Calculated properties

Task: estimate the MACE-MPA-0 (machine-learned potential) result for Ga3AlSbP3 [Pm] (on the lattice of Ga3AlSbAs3) (remark: without LO-TO splitting).
Answer: highest-frequency Γ mode without LO–TO splitting 333 cm-1

Task: estimate the r2SCAN result for Ba2IrCu [R3m] (at 1 GPa) (remark: without LO-TO splitting).
Answer: highest-frequency Γ mode without LO–TO splitting 194 cm-1

Q: What does PET-MAD-S 1.6 (machine-learned potential) give for Ga4 La1 Sr1 [I-4m2] (remark: without LO-TO splitting)?
A: The highest-frequency Γ mode without LO–TO splitting is 207 cm-1.

Q: What does r2SCAN give for tetragonal WO<sub>3</sub> [P4/ncc] (-3% uniaxial strain along [110]) (remark: without LO-TO splitting)?
A: The highest-frequency Γ mode without LO–TO splitting is 1086 cm-1.

Q: What does PET-OMAD-S (machine-learned potential) give for Cd4 Mg1 S5 [I-4m2] (remark: without LO-TO splitting)?
A: The highest-frequency Γ mode without LO–TO splitting is 358 cm-1.

Task: estimate the PBEsol result for Ca3Ag2Al [P4/mmm] (remark: without LO-TO splitting).
Answer: highest-frequency Γ mode without LO–TO splitting 221 cm-1

Q: What does HSE06 give for Bi2 Mn2 Sr1 [P-3m1] (on the lattice of CaMn2Bi2) (remark: without LO-TO splitting)?
A: The highest-frequency Γ mode without LO–TO splitting is 176 cm-1.

Q: What does r2SCAN give for Al3PAsSb [C222] (remark: without LO-TO splitting)?
A: The highest-frequency Γ mode without LO–TO splitting is 406 cm-1.

Q: What does HSEsol give for Ge1 Sn1 [Pmna] (remark: without LO-TO splitting)?
A: The highest-frequency Γ mode without LO–TO splitting is 279 cm-1.

Task: estimate the r2SCAN result for F6 Ga1 K1 Sn1 [P312] (remark: without LO-TO splitting).
Answer: highest-frequency Γ mode without LO–TO splitting 511 cm-1

Task: estimate the r2SCAN result for Ag1 Cu4 Pt4 Ti1 [Pmmm] (remark: without LO-TO splitting).
Answer: highest-frequency Γ mode without LO–TO splitting 264 cm-1

Task: estimate the PBEsol result for Ba1 Mg1 O8 Si2 Sr2 [P-3m1] (on the lattice of BaCa2MgSi2O8) (remark: without LO-TO splitting).
Answer: highest-frequency Γ mode without LO–TO splitting 1043 cm-1

Q: What does PET-OMAD-S+D3(BJ) (machine-learned potential) give for Br1 H1 I1 Y1 [P6<sub>3</sub>mc] (-1% uniaxial strain along [0001]) (remark: without LO-TO splitting)?
A: The highest-frequency Γ mode without LO–TO splitting is 1056 cm-1.

Task: estimate the r2SCAN result for Cd5SSeTe3 [R3m] (-1.6% uniaxial strain along [0001]) (remark: without LO-TO splitting).
Answer: highest-frequency Γ mode without LO–TO splitting 273 cm-1

Task: estimate the PBEsol result for In1 Nb5 [P4/mmm] (+1.2% biaxial strain in the (001) plane) (remark: without LO-TO splitting).
Answer: highest-frequency Γ mode without LO–TO splitting 226 cm-1

Q: What does HSE06 give for C3 Pb3 Si2 [Fmm2] (remark: without LO-TO splitting)?
A: The highest-frequency Γ mode without LO–TO splitting is 916 cm-1.

Q: What does PBEsol give for Be2 P2 Sr1 [I4/mmm] (remark: without LO-TO splitting)?
A: The highest-frequency Γ mode without LO–TO splitting is 579 cm-1.

Task: estimate the r2SCAN result for La3 O1 Y1 [Pm-3m] (remark: without LO-TO splitting).
Answer: highest-frequency Γ mode without LO–TO splitting 262 cm-1

Q: What does PET-MAD-S 1.6 (machine-learned potential) give for Sc2Pd2CuAu [Amm2] (remark: without LO-TO splitting)?
A: The highest-frequency Γ mode without LO–TO splitting is 249 cm-1.

In experiments on unstrained ZnS (F-43m), the highest zone-centre phonon is 278 cm⁻¹ (at 16 K, by Raman scattering).
Task: estimate the Stillinger-Weber (force field) result for zinc-blende ZnS [F-43m] (-0.8% biaxial strain in the (110) plane) (remark: without LO-TO splitting).
Answer: highest-frequency Γ mode without LO–TO splitting 477 cm-1

Q: What does LDA give for Pd1 Zn2 [P-3m1] (remark: without LO-TO splitting)?
A: The highest-frequency Γ mode without LO–TO splitting is 223 cm-1.

Q: What does PBEsol give for Li2BaSrAs2 [P-3m1] (remark: without LO-TO splitting)?
A: The highest-frequency Γ mode without LO–TO splitting is 368 cm-1.

Q: What does r2SCAN give for Al1 In1 O6 W1 [P-31c] (+2% biaxial strain in the (0001) plane) (remark: without LO-TO splitting)?
A: The highest-frequency Γ mode without LO–TO splitting is 808 cm-1.

Task: estimate the PET-OMat-S (machine-learned potential) result for SrInSn [P63mc] (remark: without LO-TO splitting).
Answer: highest-frequency Γ mode without LO–TO splitting 139 cm-1

Task: estimate the r2SCAN result for Li2InGaO4 [I-4] (at 6 GPa) (remark: without LO-TO splitting).
Answer: highest-frequency Γ mode without LO–TO splitting 685 cm-1

Q: What does r2SCAN give for As1 N1 O1 [P3<sub>2</sub>] (remark: without LO-TO splitting)?
A: The highest-frequency Γ mode without LO–TO splitting is 1017 cm-1.

Q: What does PET-OMAD-S (machine-learned potential) give for O8 Pb1 Si2 Sn1 [Cmm2] (remark: without LO-TO splitting)?
A: The highest-frequency Γ mode without LO–TO splitting is 811 cm-1.

Task: estimate the PET-MAD-S 1.6+D3(BJ) (machine-learned potential) result for Ba1 O1 Se1 Zn1 [Cmcm] (remark: without LO-TO splitting).
Answer: highest-frequency Γ mode without LO–TO splitting 621 cm-1

Q: What does PBEsol give for Al5 Ba1 [P6/mmm] (remark: without LO-TO splitting)?
A: The highest-frequency Γ mode without LO–TO splitting is 321 cm-1.

Q: What does r2SCAN give for CrNi [P4/mmm] (remark: without LO-TO splitting)?
A: The highest-frequency Γ mode without LO–TO splitting is 305 cm-1.

Q: What does PBEsol give for Cd1 Mg1 O7 Zn5 [Cm] (remark: without LO-TO splitting)?
A: The highest-frequency Γ mode without LO–TO splitting is 577 cm-1.

Q: What does MACE-MPA-0 (machine-learned potential) give for As1 Cl6 K2 Tl1 [R3] (remark: without LO-TO splitting)?
A: The highest-frequency Γ mode without LO–TO splitting is 249 cm-1.